Computed values

Formula & Space group & Case & Theory & Result & experiment \\
\hline
Al$_4$IrRh$_3$ & P4/mmm & under 5 GPa pressure & r2SCAN & lattice constant a 2.959 angstrom; cell length c 11.86 angstrom; calculated density 9.743 g/cm3; mean NN distance 2.560 angstrom; shortest Rh–neighbor distance in the first coordination shell 2.556 angstrom; maximum distance from Rh to its first-shell neighbors 2.562 angstrom & - \\
TiY$_3$N & Pm$\bar{3}$m & - & r2SCAN & lattice constant a 4.820 angstrom; calculated density 4.871 g/cm3; mean NN distance 2.610 angstrom & - \\
titanium tritelluride & P2$_1$/m & - & rev-vdW-DF2 & lattice constant a 5.926 angstrom; lattice parameter b 3.720 angstrom; cell length c 9.868 angstrom; calculated density 6.644 g/cm3; mean NN distance 2.829 angstrom; angle β between the conventional lattice vectors a and c 98.19 degrees & - \\
SnSi$_6$C$_2$Ge$_5$ & R3m & under 1.5 GPa pressure & r2SCAN & lattice constant a 3.743 angstrom; cell length c 64.47 angstrom; calculated density 4.295 g/cm3; mean NN distance 2.192 angstrom; shortest Si–neighbor distance in the first coordination shell 1.881 angstrom; maximum distance from Si to its first-shell neighbors 2.376 angstrom & - \\
Sn$_2$AgNi$_3$Sb & Cm & under 4 GPa pressure & r2SCAN & lattice constant a 11.94 angstrom; lattice parameter b 4.090 angstrom; cell length c 4.998 angstrom; calculated density 9.141 g/cm3; mean NN distance 2.514 angstrom; shortest Ni–neighbor distance in the first coordination shell 2.469 angstrom & - \\
In$_4$B$_3$P$_7$ & Imm2 & under 3 GPa pressure & r2SCAN & lattice constant a 3.619 angstrom; lattice parameter b 25.43 angstrom; cell length c 5.518 angstrom; calculated density 4.634 g/cm3; mean NN distance 2.151 angstrom; shortest P–neighbor distance in the first coordination shell 1.974 angstrom & - \\
AgScSrTe$_3$ & P2$_1$/m & - & r2SCAN & lattice constant a 8.680 angstrom; lattice parameter b 4.335 angstrom; cell length c 9.901 angstrom; calculated density 5.747 g/cm3; mean NN distance 2.950 angstrom; angle β between the conventional lattice vectors a and c 104.9 degrees & - \\
Co3PtCu & R3m & at 2.5 GPa & r2SCAN & lattice constant a 2.587 angstrom; cell length c 31.18 angstrom; calculated density 12.01 g/cm3; mean NN distance 2.489 angstrom & - \\
Hg6S4SeTe & P3m1 & - & r2SCAN & lattice constant a 4.299 angstrom; cell length c 21.17 angstrom; calculated density 7.538 g/cm3; mean NN distance 2.601 angstrom; shortest Se–neighbor distance in the first coordination shell 2.661 angstrom; maximum distance from Se to its first-shell neighbors 2.690 angstrom & - \\
FeSbSe & P2$_1$/c & (001)-plane biaxial strain: -1.2% & r2SCAN & lattice constant a 6.128 angstrom; lattice parameter b 6.023 angstrom; cell length c 6.222 angstrom; calculated density 8.062 g/cm3; mean NN distance 2.376 angstrom; shortest Fe–neighbor distance in the first coordination shell 2.304 angstrom & unstrained FeSbSe (arsenopyrite type, P21/c): density = 7.65 g/cm³ (298 K, X-ray density) \\
Cu$_4$PbSrO$_6$ & C2/m & -4.5% axial strain in the [100] direction & r2SCAN & lattice constant a 7.489 angstrom; lattice parameter b 7.203 angstrom; cell length c 6.211 angstrom; calculated density 6.710 g/cm3; mean NN distance 2.007 angstrom; shortest Sr–neighbor distance in the first coordination shell 2.598 angstrom & - \\
ReVSe$_3$Te & Pm & (001)-plane biaxial strain: -2% & r2SCAN+D3(BJ) & lattice constant a 5.858 angstrom; lattice parameter b 3.218 angstrom; cell length c 6.705 angstrom; calculated density 7.905 g/cm3; mean NN distance 2.501 angstrom; shortest Se–neighbor distance in the first coordination shell 2.427 angstrom & - \\
SnCuAg$_2$ & P3m1 & - & r2SCAN & lattice constant a 3.076 angstrom; cell length c 8.837 angstrom; calculated density 9.126 g/cm3; mean NN distance 2.738 angstrom & - \\
BiCa$_2$I & R$\bar{3}$m & - & r2SCAN & lattice constant a 4.690 angstrom; cell length c 22.70 angstrom; calculated density 4.793 g/cm3; mean NN distance 3.225 angstrom & - \\
Pd$_3$CuSr$_2$P$_4$ & P$\bar{4}$m2 & - & r2SCAN & lattice constant a 4.282 angstrom; cell length c 9.776 angstrom; calculated density 6.316 g/cm3; mean NN distance 2.612 angstrom; shortest P–neighbor distance in the first coordination shell 2.424 angstrom; maximum distance from P to its first-shell neighbors 2.493 angstrom & - \\
MoRu$_2$VN$_4$ & P3m1 & - & r2SCAN & lattice constant a 2.805 angstrom; cell length c 11.47 angstrom; calculated density 8.603 g/cm3; mean NN distance 2.039 angstrom & - \\
MgZn5S4Se2 & P3m1 & - & HSE06 & lattice constant a 3.922 angstrom; cell length c 19.34 angstrom; calculated density 4.107 g/cm3; mean NN distance 2.384 angstrom; shortest Mg–neighbor distance in the first coordination shell 2.454 angstrom; maximum distance from Mg to its first-shell neighbors 2.489 angstrom & - \\
ordered Cd$_{0.5}$Hg$_{0.5}$S & P2$_1$/m & - & r2SCAN+rVV10 & lattice constant a 6.269 angstrom; lattice parameter b 3.997 angstrom; cell length c 7.799 angstrom; calculated density 6.426 g/cm3; mean NN distance 2.468 angstrom; angle β between the conventional lattice vectors a and c 94.12 degrees & - \\
BaFeSbO6 & P312 & spins ferromagnetic & r2SCAN & lattice constant a 5.133 angstrom; cell length c 5.773 angstrom; calculated density 5.180 g/cm3; mean NN distance 1.969 angstrom & - \\
Al$_2$CuIr & Cmme & - & r2SCAN & lattice constant a 5.072 angstrom; lattice parameter b 8.055 angstrom; cell length c 5.203 angstrom; calculated density 9.677 g/cm3; mean NN distance 2.543 angstrom; shortest Ir–neighbor distance in the first coordination shell 2.558 angstrom & a = 5.065 Å (X-ray powder diffraction, on the paper's own axes) \\
RhTeBr & P3m1 & - & r2SCAN+rVV10 & lattice constant a 3.740 angstrom; cell length c 6.243 angstrom; calculated density 6.816 g/cm3; mean NN distance 2.604 angstrom & - \\
NbFeIrNi & Pmmm & - & PBEsol & lattice constant a 3.691 angstrom; lattice parameter b 3.722 angstrom; cell length c 3.779 angstrom; calculated density 12.79 g/cm3; mean NN distance 2.621 angstrom; shortest Ni–neighbor distance in the first coordination shell 2.621 angstrom & - \\
CrMo$_4$Si$_3$ & I4/mcm & - & r2SCAN & lattice constant a 9.578 angstrom; cell length c 4.772 angstrom; calculated density 7.890 g/cm3; mean NN distance 2.485 angstrom; shortest Cr–neighbor distance in the first coordination shell 2.386 angstrom; maximum distance from Cr to its first-shell neighbors 2.465 angstrom & - \\
ordered Hf$_{0.75}$Zr$_{0.25}$O$_2$ & I$\bar{4}$2m & (001)-plane biaxial strain: +1% & r2SCAN & lattice constant a 5.118 angstrom; cell length c 10.37 angstrom; calculated density 9.225 g/cm3; mean NN distance 2.070 angstrom; shortest Zr–neighbor distance in the first coordination shell 2.083 angstrom; maximum distance from Zr to its first-shell neighbors 2.083 angstrom & - \\